Al₃As₂GaP₂ [R3m], neutral vacancy on the P sublattice (next to 3 Al and 1 Ga), calculated in a cell of 32 atoms
functional: HSE06
theoretical maximum gap around the Fermi energy: 0.974 eV
theoretical occupied-unoccupied gap: 0.000 eV

Ag₂HgSSnTe₃ [Cm], In substitutional on Hg, sublattice concentration 1/4
functional: HSE06
theoretical maximum gap around the Fermi energy: 0.202 eV
theoretical occupied-unoccupied gap: 0.000 eV

AlGa₇Se₈ [P3m1], neutral Se antisite on the Ga site (site 6 of 7), calculated in a cell of 48 atoms
functional: HSE06+D3(BJ)
theoretical maximum gap around the Fermi energy: 0.834 eV
theoretical occupied-unoccupied gap: 0.468 eV
total spin moment ms of the cell: 1 μB
max. atomic spin moment ms: 0.368 μB

Ag9BS6 [P1]
functional: PBEsol
theoretical maximum gap around the Fermi energy: 0.240 eV
theoretical occupied-unoccupied gap: 0.240 eV

ScNiAlO4 [Imma]
functional: N12
remark: not the ground state
theoretical maximum gap around the Fermi energy: 0.863 eV
theoretical occupied-unoccupied gap: 0.863 eV

FeLa₂LiO₆ [R-3], neutral vacancy on the La sublattice, calculated in a cell of 40 atoms
functional: r2SCAN
remark: not the ground state
theoretical maximum gap around the Fermi energy: 0.831 eV
theoretical occupied-unoccupied gap: 0.256 eV

S₃Sc₂ [C2/c], P substitutional on S (site 1 of 2), sublattice concentration 1/30
functional: DD-r2SCANH
theoretical maximum gap around the Fermi energy: 1.857 eV
theoretical occupied-unoccupied gap: 1.857 eV
total spin moment ms of the cell: 1 μB
max. atomic spin moment ms: 0.550 μB
lab value: undoped S3Sc2 (Fddd): band gap 2.8 eV

MnPt₂Se₆, ultrathin sheet
functional: r2SCAN
theoretical maximum gap around the Fermi energy: 0.812 eV
theoretical occupied-unoccupied gap: 0.812 eV

InGa4Al3N8 [Pm], O substituting for N (site 3 of 8), 1 in 16
functional: MS-PBEl
theoretical maximum gap around the Fermi energy: 1.623 eV
theoretical occupied-unoccupied gap: 0.000 eV

CaSiN2 [Pna21]
functional: DD-PBE0
theoretical maximum gap around the Fermi energy: 5.326 eV
theoretical occupied-unoccupied gap: 5.326 eV
lab value: CaSiN2 (orthorhombic, Pbca): optical gap 4.16 eV (powder, diffuse reflection spectrum)

Ba2SeTe [R-3m], Bi substituting for Te, 1 in 7
functional: HSE06+SOC
remark: doubtful: differences from other cells or methods may come from unequal k-meshes, smearings or other settings
theoretical maximum gap around the Fermi energy: 0.752 eV
theoretical occupied-unoccupied gap: 0.752 eV

Rb2CuF5 [P4/mmm]
functional: HSE06
theoretical maximum gap around the Fermi energy: 3.791 eV
theoretical occupied-unoccupied gap: 3.585 eV
max. atomic spin moment ms: 1.277 μB

chalcopyrite CuInS₂ [I-42d]
functional: HSE06
theoretical maximum gap around the Fermi energy: 1.292 eV
theoretical occupied-unoccupied gap: 1.292 eV
lab value: band gap 1.53 eV (chalcopyrite, 300 K)

stannite-type CdCu₂Se₄Sn, Mn substitutional on Cu, sublattice concentration 1/10
functional: HSE06
remark: doubtful: the moment doesn't fit the electron count, so bands are partly filled on this k-mesh
theoretical maximum gap around the Fermi energy: 0.554 eV
theoretical occupied-unoccupied gap: 0.000 eV
total spin moment ms of the cell: 4.75 μB
max. atomic spin moment ms: 4.532 μB
lab value: undoped CdCu2Se4Sn (stannite, I-42m): band gap 0.9 eV (298 K)

elpasolite AlF₆NaRb₂ [Fm-3m]
functional: HSE06
theoretical maximum gap around the Fermi energy: 9.500 eV
theoretical occupied-unoccupied gap: 9.500 eV

AuClRb₂ [R-3m], S substitutional on Cl, sublattice concentration 1/7
functional: DSH
remark: doubtful
theoretical maximum gap around the Fermi energy: 2.705 eV

ZrVO4 [P2/c]
functional: HISS
remark: doubtful
theoretical maximum gap around the Fermi energy: 3.635 eV

H₆LiNa₂Rh [P-3m1], neutral Li interstitial, calculated in a cell of 60 atoms
functional: HSE06
theoretical maximum gap around the Fermi energy: 3.734 eV
theoretical occupied-unoccupied gap: 0.000 eV

Mg₂O₄Si [Cmc2₁], Ca substitutional on Mg (4-fold site), sublattice concentration 1/12
functional: vdW-DF3-opt1
theoretical maximum gap around the Fermi energy: 4.704 eV
theoretical occupied-unoccupied gap: 4.704 eV
lab value: undoped Mg2O4Si (forsterite, Pnma): band gap 8.8 eV

Al₅CdGa₅O₁₆ [Cm], Zn substitutional on Ga (site 3 of 4), sublattice concentration 1/5
functional: HSE06
theoretical maximum gap around the Fermi energy: 3.633 eV
theoretical occupied-unoccupied gap: 0.042 eV
total spin moment ms of the cell: 1 μB
max. atomic spin moment ms: 0.324 μB

CdS₃TeZn₃ [Cm], neutral Cd interstitial, calculated in a cell of 32 atoms
functional: HSE06
theoretical maximum gap around the Fermi energy: 1.069 eV
theoretical occupied-unoccupied gap: 1.069 eV

N₈Sc₅Y₃ [C2/m]
functional: HISS
theoretical maximum gap around the Fermi energy: 1.518 eV
theoretical occupied-unoccupied gap: 1.518 eV

Al₂Ga₅N₇ [R3m], In substitutional on Ga (site 1 of 5), with 5% indium
functional: HSE06
theoretical maximum gap around the Fermi energy: 3.277 eV
theoretical occupied-unoccupied gap: 3.277 eV

BrCuI₃In [P1], Te substitutional on I (site 3 of 3), sublattice concentration 1/15
functional: DD-RSH-CAM
remark: doubtful
theoretical maximum gap around the Fermi energy: 2.462 eV

CdMg₃O₄ [Pmn2₁], Sb substitutional on Mg (site 1 of 2), sublattice concentration 1/12
functional: LDA
theoretical maximum gap around the Fermi energy: 1.327 eV
theoretical occupied-unoccupied gap: 0.000 eV

InAl4P4As [Imm2], neutral Al vacancy (site 2 of 4), 30-atom cell
functional: HSE06
remark: doubtful: the moment doesn't fit the electron count, so bands are partly filled on this k-mesh
theoretical maximum gap around the Fermi energy: 0.884 eV
theoretical occupied-unoccupied gap: 0.000 eV
total spin moment ms of the cell: 2.5 μB
max. atomic spin moment ms: 0.314 μB

Sn2TiO4 [P42/mbc], Li substituting for Sn, 1 in 8
functional: r2SCAN+rVV10
theoretical maximum gap around the Fermi energy: 0.851 eV
theoretical occupied-unoccupied gap: 0.000 eV
lab value: undoped Sn2TiO4 (P42/mbc): band gap 1.5 eV (powder, surface photovoltage spectroscopy)

Ga5AlP5Sb [Pmm2], Sn substituting for P (site 2 of 5), 10% Sn
functional: HSE06
remark: doubtful: the k-mesh, or the interpolation on it, may be too coarse
theoretical maximum gap around the Fermi energy: 0.951 eV

Li₃O₄Sb [P2/c], S substitutional on O (6-fold site), with 6.25% sulfur
functional: PBEsol
theoretical maximum gap around the Fermi energy: 2.122 eV
theoretical occupied-unoccupied gap: 2.122 eV

Al₃InP₄ [R3m]
functional: HISS
theoretical maximum gap around the Fermi energy: 2.125 eV
theoretical occupied-unoccupied gap: 2.125 eV

Se₃Zr [P2₁/m], Cu substitutional on Zr, sublattice concentration 1/8
functional: r2SCAN+rVV10
theoretical maximum gap around the Fermi energy: 0.402 eV
theoretical occupied-unoccupied gap: 0.000 eV
lab value: undoped Se3Zr (P21/m): band gap 1.1 eV (single crystal, 295 K, optical absorption)

Ag₂HfRb₂S₄ [C222], Nb substitutional on Hf, sublattice concentration 1/4
functional: PBEsol
remark: doubtful: the moment doesn't fit the electron count, so bands are partly filled on this k-mesh
theoretical maximum gap around the Fermi energy: 1.830 eV
theoretical occupied-unoccupied gap: 0.000 eV